DFT results

cobalt diphosphide (CoP2) (P21/c) by optB88-vdW → lattice constant a 5.573 Å, lattice constant b 5.569 Å, lattice constant c 5.637 Å, cell angle β 114.26 degrees; vs experiment: a = 5.55, b = 5.54, c = 5.61 Å (powder, on the paper's own axes)
barium zinc tungstate (Ba2ZnWO6) (Fm-3m) by HSE06+D3 → lattice constant a 8.044 Å; vs experiment: a = 8.116 Å
alpha-ThSi2-type lanthanum disilicide by DFT (LDA) → lattice constant a 4.237 Å, lattice constant c 13.761 Å; vs experiment: a = 4.322, c = 13.86 Å (α-ThSi2 type)
rhombohedral perovskite lanthanum aluminate by r2SCAN+D3 → lattice constant a 5.350 Å, lattice constant c 13.069 Å; vs experiment: a = 3.788 Å (pseudocubic, single crystal, pseudocubic cell)
CoTa2O6 (P42/mnm) by r2SCAN+rVV10 → lattice constant a 4.732 Å, lattice constant c 9.103 Å; vs experiment: a = 4.734, c = 9.171 Å (300 K, powder X-ray diffraction)
Cu2O(SO4) (C2/m) by DFT-r2SCAN → lattice constant a 9.352 Å, lattice constant b 6.302 Å, lattice constant c 7.670 Å, cell angle β 122.55 degrees; vs experiment: a = 9.37, b = 6.319, c = 7.639 Å (on the paper's own axes)
potassium metaborate (KBO2) (R-3c) by DFT-r2SCAN → lattice constant a 12.746 Å, lattice constant c 7.236 Å; vs experiment: a = 12.77, c = 7.35 Å
Sn2Ta2O7 (Fd-3m) by HSEsol → lattice constant a 10.549 Å; vs experiment: a = 10.48 Å (pyrochlore)
NiBa3Sb2O9 (P63mc) by r2SCAN+rVV10 → lattice constant a 5.775 Å, lattice constant c 14.292 Å; vs experiment: a = 5.837, c = 14.392 Å (hexagonal elpasolite, X-ray diffraction)
hexagonal Na3Sb (P63/mmc) by OFR2 → lattice constant a 5.271 Å, lattice constant c 9.386 Å; vs experiment: a = 5.366 Å (Na3As type)
Mo2Bi2O9 (P21/c) by RPBE → lattice constant a 12.401 Å, lattice constant b 11.224 Å, lattice constant c 17.639 Å, cell angle β 134.70 degrees
Cu4KAsS4 (P21) by r2SCAN-L → lattice constant a 6.520 Å, lattice constant b 6.413 Å, lattice constant c 9.601 Å, cell angle β 103.02 degrees
1T-zirconium disulfide by revPBE (remark: it relaxed far from the starting structure) → lattice constant a 3.711 Å, lattice constant c 8.457 Å; vs experiment: a = 3.68, c = 5.85 Å (CdI2 type)
InNaTe2 (I4/mcm) by BEEF-vdW → lattice constant a 8.460 Å, lattice constant c 7.331 Å; vs experiment: a = 8.33 Å
HoNiSb (F-43m) by optB88-vdW → lattice constant a 6.321 Å; vs experiment: a = 6.262 Å (powder)
NiLuC2 (Amm2) by B3LYP → lattice constant a 3.530 Å, lattice constant b 4.478 Å, lattice constant c 6.015 Å; vs experiment: a = 3.451, b = 4.479, c = 5.986 Å (single crystal, 298 K, single-crystal XRD, on the paper's own axes)
wurtzite GaN (P63mc) by OFR2 → lattice constant a 3.190 Å, lattice constant c 5.201 Å; vs experiment: a = 3.18, c = 5.166 Å (300 K)
MnP-type chromium arsenide by revTPSS → lattice constant a 5.555 Å, lattice constant b 3.590 Å, lattice constant c 6.072 Å; vs experiment: a = 5.652, b = 3.465, c = 6.209 Å (powder X-ray diffraction, on the paper's own axes)
Ruddlesden-Popper strontium orthotitanate (I4/mmm) by RPBE → lattice constant a 3.961 Å, lattice constant c 12.774 Å; vs experiment: a = 3.886, c = 12.597 Å (K2NiF4 type)
skutterudite iridium triantimonide by PBE0 → lattice constant a 9.270 Å; vs experiment: a = 9.253 Å (skutterudite, 298 K)
tetragonal palladium sulfide by DFT-r2SCAN → lattice constant a 6.474 Å, lattice constant c 6.636 Å; vs experiment: a = 6.43, c = 6.63 Å (tetragonal)
NiPS3 (C2/m) by HSEsol → lattice constant a 5.777 Å, lattice constant b 10.006 Å, lattice constant c 6.871 Å, cell angle β 106.66 degrees; vs experiment: a = 5.808, b = 10.095, c = 6.63 Å (powder X-ray diffraction, on the paper's own axes)
Zn2MoO7Te (P21) by PBE+D3 (remark: D3 may have made this false) → lattice constant a 5.180 Å, lattice constant b 8.493 Å, lattice constant c 7.283 Å, cell angle β 99.96 degrees
Ba4B11O20F (Cmc21) by r2SCAN0 → lattice constant a 18.753 Å, lattice constant b 10.684 Å, lattice constant c 8.611 Å; vs experiment: a = 18.811, b = 10.715, c = 8.603 Å (296 K, diffraction, on the paper's own axes)